{"formula": "SnPb3Te4", "sg": "C2/m", "xc": "PET-MAD-S 1.6 (machine-learned potential)", "average volume per atom [Å³/atom]": 35}
{"formula": "scheelite-type BaWO4", "sg": "I41/a", "xc": "mBEEF", "average volume per atom [Å³/atom]": 17}
{"formula": "CdAs2", "sg": "P21/c", "xc": "GGA-PBEsol", "average volume per atom [Å³/atom]": 27}
{"formula": "IrLaGe", "sg": "P6_3/mmc", "xc": "PET-OMAD-S (machine-learned potential)", "average volume per atom [Å³/atom]": 22}
{"formula": "SnTiCo2O6", "sg": "R3", "xc": "rigid-ion Morse (force field)", "average volume per atom [Å³/atom]": 11}
{"formula": "Ti2CSb", "sg": "R-3m", "xc": "r²SCAN", "average volume per atom [Å³/atom]": 15}
{"formula": "Pt2Ta", "sg": "Cmcm", "xc": "r²SCAN", "average volume per atom [Å³/atom]": 16, "lab value": "volume = 15.90 Å³/atom (diffraction)"}
{"formula": "FePb2C6N6", "sg": "P-3", "xc": "r²SCAN+rVV10", "average volume per atom [Å³/atom]": 15}
{"formula": "Ag3Pd2Mg3", "sg": "P-62m", "xc": "r²SCAN", "average volume per atom [Å³/atom]": 17}
{"formula": "Ag8Si", "sg": "C2/m", "xc": "r²SCAN", "average volume per atom [Å³/atom]": 17}
{"formula": "ordered ZrS0.5Se1.5", "sg": "Pmn2_1", "xc": "r²SCAN+rVV10", "average volume per atom [Å³/atom]": 25}
{"formula": "ZnMoZrHf", "sg": "F-43m", "xc": "r²SCAN", "average volume per atom [Å³/atom]": 18}